First-principles data

Q: What does rev-vdW-DF2 give for the (110) surface of LaTaN2O (Pmc21) (9.9 Å film)?
A: The calculated smallest direct gap is 2.018 eV.
Experiment gives bulk LaTaN2O (alloy, Imma) a band gap of 2.0 eV (optical measurement).

Task: estimate the r2SCAN+D4+SOC result for In3P2As (Pmn21).
Answer: calculated smallest direct gap 0.577 eV

Task: estimate the rev-vdW-DF2 result for GaAl4P2Sb3 (Cm).
Answer: calculated smallest direct gap 1.026 eV

Task: estimate the vdW-DF2 result for the In4GaP4As(1 0 0) surface (I-4m2) (8.2 Å thick).
Answer: calculated smallest direct gap 0.932 eV

Q: What does hybrid DFT (HSE06) give for the RbLiCl2(1 0 0) surface (P4/nmm) (11.8 Å thick)?
A: The calculated smallest direct gap is 6.138 eV.

Task: estimate the hybrid DFT (HSE06) result for the AgCu2PSe4(1 0 0) surface (I-42m) (11.4 Å thick).
Answer: calculated smallest direct gap 1.931 eV

Q: What does HSE12s give for InGa2TeSe2 (Cm)?
A: The calculated smallest direct gap is 1.299 eV and the hole mass (harmonic mean over directions) is 0.288 m_e.

Task: estimate the hybrid DFT (HSE06) result for the (110) surface of CsSnS3 (P-1) (7.2 Å film).
Answer: calculated smallest direct gap 3.170 eV
When bulk CsSnS3 (triclinic, P-1) is measured, the band gap is 2.44 eV.

Task: estimate the MS1 result for the HgPbO3(11-20) surface (R-3) (5.8 Å thick).
Answer: calculated smallest direct gap 1.073 eV

Q: What does hybrid DFT (HSE06) give for a (11-20)-oriented slab of FrZnBi (ca. 9 Å thick, outermost bismuth exchanged for antimony)?
A: The calculated smallest direct gap is 1.440 eV.

Task: estimate the SOGGA result for the calcium hexafluorotitanate(0 0 1) surface (Fm-3m) (16.5 Å thick).
Answer: calculated smallest direct gap 4.763 eV

Q: What does DFT (PBEsol) give for the Fr2PdBr6(1 1 1) surface (Fm-3m) (12.4 Å thick)?
A: The calculated smallest direct gap is 0.940 eV.

Task: estimate the HSEsol result for a sheet of MgCd2Cl6 (C2/m) (1 layer).
Answer: calculated smallest direct gap 5.516 eV

Task: estimate the hybrid DFT (HSE06) result for the MgPb3S3Se(0 1 0) surface (Cm) (10.2 Å thick).
Answer: calculated smallest direct gap 1.435 eV

Task: estimate the hybrid DFT (HSE06) result for the (110) surface of Pb5S3Se2 (I4/mmm) (6.0 Å film).
Answer: calculated smallest direct gap 2.060 eV

Q: What does hybrid DFT (HSE06) give for the CsHS2O7(0 0 1) surface (P-1) (8.6 Å thick)?
A: The calculated smallest direct gap is 6.945 eV.

Task: estimate the r2SCAN+D4 result for the (11-20) surface of GaAl2B2As5 (R3m) (7.5 Å film).
Answer: calculated smallest direct gap 1.315 eV

Task: estimate the DFT (r2SCAN) result for a (10-11)-oriented slab of ZrGe2O6 (slab thickness of about 12 Å, surface indexed in the ordered cell).
Answer: calculated smallest direct gap 3.823 eV

Task: estimate the HISS result for an atomically thin sheet of Sn3Pt2S10 (C2/m) (layer count 2).
Answer: calculated smallest direct gap 2.772 eV and hole mass (harmonic mean over directions) 1.420 m_e

Task: estimate the hybrid DFT (HSE06) result for the SrLa2S2F4(1 0 0) surface (I4/mmm) (4.0 Å thick).
Answer: calculated smallest direct gap 4.538 eV

Q: What does HISS give for the Zn2SnSiAs4(1 0 0) surface (I-42m) (8.5 Å thick)?
A: The calculated smallest direct gap is 0.801 eV.

Q: What does rev-vdW-DF2 give for Sn2S3Se (Cm)?
A: The calculated smallest direct gap is 1.111 eV.

Task: estimate the hybrid DFT (HSE06) result for the LiZrRhPb(1 1 0) surface (F-43m) (13.7 Å thick).
Answer: calculated smallest direct gap 0.256 eV

Q: What does HISS give for the MgBe2Te3(0 1 0) surface (Cc) (18.9 Å thick)?
A: The calculated smallest direct gap is 3.151 eV.